Simulation summary

B2 CoSi
functional: GGA-PBE
average DOS within approximately ±0.2 eV of the Fermi level: 0.809 states/eV per atom
Fermi velocity averaged over the Fermi surface: 2.508 10⁵ m/s
spin polarization P close to the Fermi level: -58.10 %
elastic stiffness coefficient c11: 193.6 GPa
elastic stiffness coefficient c12: 206.2 GPa
elastic stiffness coefficient c44: 67.75 GPa

SnZnSSe, isolated sheet
functional: GGA-PBE
remark: doubtful
electron affinity (EA): 4.53 eV

ordered PbNb0.5Ta0.5O3 [#123]
functional: SevenNet-0 (machine-learned potential)
elastic stiffness coefficient c44: 32.13 GPa

ZnMn3Te4 [P-3m1], on the lattice of CdMn3Te4
functional: DFT-LDA
net magnetization: 1.55 μB/atom

NaCl-type LaP
functional: SevenNet-l3i5 (machine-learned potential)
remark: without LO-TO splitting
highest phonon wavenumber at q = 0 (without LO–TO splitting): 149 1/cm

β-AgI, initial structure: wurtzite
functional: PBE+D3(BJ)
relative energy E_rel (reference: P63mc structure): 12.63 meV/atom

NiSi [Pmmn], +3.6% uniaxial strain along [010]
functional: DFT-LDA
calculated bandgap energy: 0.00 eV
expt.: unstrained NiSi (Pnma): band gap = 0 eV (a metal, no gap)

ordered MoSe0.25Te1.75 [#156], ε_[1-100] = +1%, uniaxial
functional: rev-vdW-DF2
lattice parameter a: 3.542 Å
lattice constant c: 27.88 Å
ρ: 7.480 g/cm^3
avg. NN distance rNN: 2.708 Å
minimum distance from Mo to its nearest neighbors: 2.579 Å
distance from molybdenum to the furthest atom in its first coordination sphere: 2.750 Å

Mo3VS4Se4 [#156], +1% (0001) biaxial strain
functional: PBE+D2
average DOS within approximately ±0.4 eV of the Fermi level: 0.146 states/eV per atom
spin polarization P close to the Fermi level: -19.84 %
maximum local spin moment: 0.679 μB

YScO3 [#161], cell parameters taken from YLuO3
functional: r²SCAN
calculated bandgap energy: 4.91 eV
expt.: YScO3 (phase not stated): band gap = 5.8 eV (film, co-sputtered on Ge)

ordered In0.25Ga0.625Al0.125N [#8], +3% (100) biaxial strain
functional: GGA-PBE
volume per atom: 13.3 A^3/atom

ordered Sn0.375Si0.625 [#15], ε_[100] = -2.4%, uniaxial
functional: GGA-PBE
hole conductivity effective mass (directional harmonic mean): 0.134 m_e
energy difference ΔE with respect to the unstrained lattice: 5.184 meV/atom
uniaxial normal stress (compression negative): -2.709 GPa

Nb4AlTe8 [#216]
functional: r²SCAN
remark: doubtful
average DOS within approximately ±0.4 eV of the Fermi level: 0.487 states/eV per atom

ordered Cd0.5Mg0.5Se [#156]
functional: HSE
calculated bandgap energy: 2.38 eV

ordered Bi2Te1.5Se1.5, isolated sheet, biaxial in-plane strain ε = +2.25%
functional: RPBE
electron affinity (EA): 4.82 eV

CrSe [P63mc]
functional: HSE
net magnetization: 2.00 μB/atom

Sb2S3 [#12], +1.5% (001) biaxial strain
functional: PBE0@PBE
calculated direct band gap: 1.881 eV
expt.: unstrained Sb2S3 (Pnma): smallest direct gap = 1.72 eV (single crystal, direct, optical absorption)

Rb2AuCuO2 [#12]
functional: GGA-PBEsol
conduction-band effective mass: 1.04 m_e

TiW2Se6 [#148]
functional: r²SCAN
remark: doubtful: it includes the strain energy of another functional's geometry
formation energy: -0.64 eV per atom

ordered In0.6Ga0.4P0.4As0.6 [#160]
functional: SevenNet-0 (machine-learned potential)
formation energy: -0.26 eV per atom

MgCrPBr [#25]
functional: LDA (VWN)
net magnetization: 1.00 μB/atom

PbF4 [#139]
functional: PBE+D3(BJ)
remark: without LO-TO splitting
highest phonon wavenumber at q = 0 (without LO–TO splitting): 569 1/cm

Na3AsS3 [#161]
functional: GGA-PBEsol
elastic stiffness coefficient c13: 15.93 GPa
elastic stiffness coefficient c33: 25.15 GPa
elastic stiffness coefficient c44: 15.04 GPa
Poisson's ratio (Voigt–Reuss–Hill average): 0.266
aggregate compressional wave velocity VP: 4.010 km/s
vt (polycrystal): 2.264 km/s

SnPbGe2 [#160]
functional: PET-OMat-S (machine-learned potential)
compression modulus: 40 GPa